Calculated properties

| crystal | space group | system | theory | bulk modulus [GPa] | measured |
|---|---|---|---|---|---|
| NiAgRu2 | #123 | - | r2SCAN | 229 | - |
| ordered BeTe0.5Se0.5 | #115 | - | PET-OMAD-S (machine-learned potential) | 67 | - |
| half-Heusler TaFeSb | - | - | TPSS | 187 | - |
| PbF2 | #225 | - | optB88-vdW | 77 | bulk modulus 60.7 GPa (β) |
| AuCu2In | #156 | - | PBEsol | 119 | - |
| B3Sb2As | #44 | - | PBEsol | 116 | - |
| antifluorite Na2S | #225 | - | PBEsol | 30 | bulk modulus 49.4 GPa (antifluorite, isothermal, literature value used as model input) |
| AlBNP | #160 | - | PBE+D3(BJ) | 172 | - |
| CaPb | #123 | - | PBEsol | 38 | - |
| C15 ZrMo2 | Fd-3m | - | PBEsol | 203 | bulk modulus 200.4 GPa (C15 Laves, polycrystal, sample with 5% Mo, corrected for porosity, ultrasonic pulse-echo) |
| ordered Mg0.5Zn0.5S | #115 | - | LDA | 73 | - |
| ordered Ta0.5Nb0.5 | #221 | - | PBEsol | 196 | - |
| BeCdSSe | #156 | ε_biax = -0.75% in the (0001) plane | PBEsol | 65 | - |
| Ti3AlC | #221 | - | PBEsol | 163 | bulk modulus 140.4 GPa (powder) |
| Ba3MgS4 | #221 | - | PBEsol | 50 | - |
| rock-salt SrSe | - | +6.75% shear, axes [001] and [110] | PBEsol | 45 | SrSe (Fm-3m): bulk modulus 45 GPa (powder, high-pressure X-ray diffraction) |
| LiAg2Ge | #225 | - | PBEsol | 81 | - |
| ordered K0.25Li0.75Br | #221 | - | PBE | 20 | - |
| ordered CaTe0.75Se0.25 | #221 | - | PBEsol | 43 | - |
| NiAg2Al | #216 | - | r2SCAN | 135 | - |
| wurtzite Si0.5Ge0.5 | #186 | ε_biax = -1.6% in the (0001) plane | PBEsol | 91 | - |
| B2 YZn | Pm-3m | - | PET-OMAD-S (machine-learned potential) | 59 | bulk modulus 62 GPa |
| CdZnSSe | R3m | - | PET-OMAD-S (machine-learned potential) | 59 | - |
| hexagonal Laves phase ScOs2 | - | - | PBEsol | 259 | - |